vdW-DF2 gives SrZnO2 (R-3m) (-2% biaxial strain in the (10-10) plane) a hole mass (harmonic mean over directions) of 1.404 m_e, an energy relative to the unstrained cell of 7.067 meV/atom and a mean in-plane stress, positive in tension of -2.819 GPa. r2SCAN meta-GGA gives AuPF6 (F-43m) (remark: doubtful) a hole mass (harmonic mean over directions) of 3.567 m_e. rVV10 predicts that scandium oxyiodide (C2/m) (ε_biax = -2% in the (100) plane) has a hole mass (harmonic mean over directions) of 0.672 m_e, an energy relative to the unstrained cell of 8.799 meV/atom and a mean in-plane stress, positive in tension of -3.218 GPa. r2SCAN+D3(BJ) gives tungsten disulphide (P-6m2) a hole mass (harmonic mean over directions) of 0.704 m_e. Measurements on WS2 (single-layer 2H, P63/mmc) find a hole mass of 0.45 m_e (monolayer, doped, 85 K, ARPES). r2SCAN meta-GGA predicts that SrB2PtO6 (R-3) (ε_biax = -2.4% in the (0001) plane) has a hole mass (harmonic mean over directions) of 2.400 m_e, an energy relative to the unstrained cell of 9.866 meV/atom and a mean in-plane stress, positive in tension of -5.485 GPa. DFT (PBEsol) gives Mg2TaN3 (C2/m) a hole mass (harmonic mean over directions) of 0.503 m_e, a shear modulus (Hill average) of 142.8 GPa, a Young's modulus (Hill average) of 343.9 GPa, a Poisson's ratio (Hill average) of 0.204 and a longitudinal speed of sound in a polycrystal of 7.270 km/s. r2SCAN meta-GGA predicts that Xe (Im-3m) (+3.6% shear strain between [001] and [110]) (remark: doubtful) has a hole mass (harmonic mean over directions) of 2.067 m_e. r2SCAN+D3(BJ) predicts that C6Cl6 (P21/c) (+1% biaxial strain in the (100) plane, other dimensions held) has a hole mass (harmonic mean over directions) of 3.180 m_e, an energy relative to the unstrained cell of 0.219 meV/atom and a mean in-plane stress, positive in tension of 0.200 GPa. r2SCAN+D3(BJ) predicts that C8H6N2O2S4 (P-1) (at p = 3 GPa) has a hole mass (harmonic mean over directions) of 0.511 m_e. GLLB-SC predicts that Ba2CdN2 (I4/mmm) (+1% uniaxial strain along [110]) (remark: doubtful) has a hole mass (harmonic mean over directions) of 0.815 m_e. DFT-LDA gives CsSrCO3F (P-6m2) (-1% biaxial strain in the (11-20) plane) (remark: doubtful) a hole mass (harmonic mean over directions) of 2.027 m_e. rVV10 gives C16H22Br6F2N2Si (P-1) (remark: doubtful) a hole mass (harmonic mean over directions) of 6.767 m_e. r2SCAN meta-GGA predicts that SrGaAlS4 (P4/nbm) has a hole mass (harmonic mean over directions) of 0.905 m_e. r2SCAN+D4 predicts that Ag2HgSiSTe3 (Cm) has a hole mass (harmonic mean over directions) of 0.229 m_e. r2SCAN+D3(BJ) gives C3H8ClNO4 (P2_1/c) (at p = 1 GPa) (remark: doubtful) a hole mass (harmonic mean over directions) of 4.500 m_e. GLLB-SC predicts that Pb3Be3S2Se4 (Cm) has a hole mass (harmonic mean over directions) of 0.666 m_e. HSE06+D3 predicts that C3H9ClSi (P2_1/m) (remark: doubtful) has a hole mass (harmonic mean over directions) of 2.144 m_e. TASK predicts that ordered Sn0.125Ge0.125Si0.75 (I-4) (under biaxial strain of +2.4% in the (100) plane, other dimensions fixed) has a hole mass (harmonic mean over directions) of 0.171 m_e. r2SCAN meta-GGA gives Ag2AlBO4 (I-4) (remark: doubtful) a hole mass (harmonic mean over directions) of 3.000 m_e. vdW-DF gives AsTe2 (C2/m) a hole mass (harmonic mean over directions) of 0.237 m_e. r2SCAN-L gives B2PAs (R3m) a hole mass (harmonic mean over directions) of 0.256 m_e. r2SCAN+D4 gives β-acetonitrile (C2H3N) (Cmc21) (at 1 GPa) a hole mass (harmonic mean over directions) of 1.646 m_e. BEEF-vdW predicts that LuMoN3 (Ama2) has a hole mass (harmonic mean over directions) of 0.774 m_e and a median energy of the optical transitions of 4.571 eV. DFT (PBEsol) predicts that ordered Cd2Mg0.5Hg0.5BeTe4 (Imm2) (+3.6% shear deformation between [001] and [010]) has a hole mass (harmonic mean over directions) of 0.203 m_e, an energy relative to the unstrained cell of 2.889 meV/atom and a shear stress of 0.834 GPa. DFT (PBEsol) gives CuAgSiSSe2 (P2_1) a hole mass (harmonic mean over directions) of 0.752 m_e and a median energy of the optical transitions of 3.953 eV. DFT-LDA predicts that CBr3F3Ge (C2/m) has a hole mass (harmonic mean over directions) of 1.563 m_e. optB88-vdW gives Ag3Zn2F7 (I4/mmm) (at p = 16 GPa) a hole mass (harmonic mean over directions) of 3.550 m_e. r2SCAN meta-GGA predicts that Rb5AgAs2 (R-3m) has a hole mass (harmonic mean over directions) of 1.255 m_e, a shear modulus (Hill average) of 6.69 GPa, a Young's modulus (Hill average) of 17.80 GPa, an elastic constant C11 of 31.25 GPa and an elastic constant C12 of 15.35 GPa. DFT (PBEsol) gives RaCaScSbO6 (F-43m) (remark: doubtful) a hole mass (harmonic mean over directions) of 1.206 m_e. HSE06+D3(BJ) gives C10H10Br2CdN6O2 (P-1) (same cell size and shape as C10H10Cl2CdN6O2) (remark: doubtful) a hole mass (harmonic mean over directions) of 1.523 m_e. DFT (PBEsol) predicts that ordered Hg0.375Mg0.625S0.875Se0.125 (P3m1) (under biaxial strain of +2% in the (0001) plane, other dimensions fixed) has a hole mass (harmonic mean over directions) of 0.299 m_e, an energy relative to the unstrained cell of 7.499 meV/atom and a mean in-plane stress, positive in tension of 2.464 GPa. DFT (PBEsol) predicts that Sr2BiSbO2S3 (P-1) (P-1 ordered phase, 80% dissimilar pairs) (remark: doubtful: it relaxed to a cell whose proportions differ from the given one's by over 8%) has a hole mass (harmonic mean over directions) of 0.483 m_e and an energy relative to the Cm order of 0.415 meV/atom.